As measured, CoBa2O4 (Pnma) has a volume of 16.52 Å³/atom (diffraction). With r2SCAN+U, we obtain for CoBa₂O₄ (space group Pnma) a mean atomic volume of 16.8 Å^3/atom. Calculations on a randomly substituted solid solution of CaVRhO₄ (space group P2₁/c) with r2SCAN+U yield a mean atomic volume of 10.7 Å^3/atom. With r2SCAN, we obtain for Pd₂NdO₄ (space group I4₁/a) a mean atomic volume of 12.5 Å^3/atom. Calculations on Sn₂SrP₂ (space group P-3m1) with r2SCAN+rVV10 yield a mean atomic volume of 27.2 Å^3/atom. Calculations on RaCl₄ (space group C2/m) with r2SCAN+rVV10 yield a mean atomic volume of 27.7 Å^3/atom. With r2SCAN, we obtain for a randomly substituted solid solution of NiAl₀.₅Zn₀.₅ (space group Pm-3m) a mean atomic volume of 11.7 Å^3/atom. Calculations on Ag8In (space group I4/mmm) with r2SCAN yield a mean atomic volume of 17.8 Å^3/atom. Calculations on a randomly substituted solid solution of AgIn₀.₁Al₀.₉O₂ (space group R-3m) with r2SCAN yield a mean atomic volume of 11.3 Å^3/atom.